DFT results

With r2SCAN+rVV10, we obtain for orthorhombic Zn2AuSbO6 [Pbam, orthorhombic] a magnetization M of 0.00 μB/atom.

Calculations on the (11-20) surface of Ti2Fe3Al [P63/mmc] with r²SCAN yield an E_surf of 2.45 J m⁻².

With r2SCAN+U, we obtain for trigonal Ni6V2O11 [P-3, trigonal] a density ρ of 4.66 g/cm3 and an energy relative to the most stable decomposition products of 172 meV atom⁻¹.

With r2SCAN+rVV10, we obtain for LaMg2MnGaP4 [Cm] a magnetization M of 0.00 μB/atom.

Calculations on cubic zinc telluride (ZnTe) [Im-3, cubic] with r2SCAN+rVV10 yield a density ρ of 2.08 g/cm3, an energy relative to the most stable decomposition products of 564 meV atom⁻¹ and a cohesive energy of 2.06 eV atom⁻¹. As measured, ZnTe (F-43m) has a cohesive energy of 2.28 eV per atom (printed per chemical bond, four bonds per atom pair). As measured, ZnTe (cubic, F-43m) has a density of 5.72 g/cm³ (298 K).

Calculations on tetragonal BiFeO4 [I4_1md, tetragonal] with r²SCAN yield a max. atomic moment of 3.85 μ_B, a magnetisation μ0M of 0.00 T and an energy change from FM to the most stable non-FM ordering of -147 meV per magnetic atom.

Calculations on InZrN [P3m1] with r²SCAN yield a cell volume per atom of 17.0 Å3/atom.

Calculations on orthorhombic Au2GeMoO6 [C222_1, orthorhombic] with r²SCAN yield a formation energy of -1.27 eV atom⁻¹.

Calculations on VPt2Al3 [P21/m] with r²SCAN yield a formation energy of -0.92 eV atom⁻¹.

With r²SCAN, we obtain for triclinic zinc orthophosphate (Zn3(PO4)2) [P-1, triclinic] a cell volume per atom of 11.2 Å3/atom. Experimentally, Zn3(PO4)2 (C2/c) has a volume of 12.80 Å³/atom (diffraction).

With r2SCAN+rVV10, we obtain for hexagonal Fr6Te2S [P-62m, hexagonal] a cell volume per atom of 49.1 Å3/atom.

Calculations on triclinic Bi4Co2O9 [P1, triclinic] with r²SCAN yield a density ρ of 7.79 g/cm3, an energy relative to the most stable decomposition products of 117 meV atom⁻¹ and a cohesive energy of 4.12 eV atom⁻¹.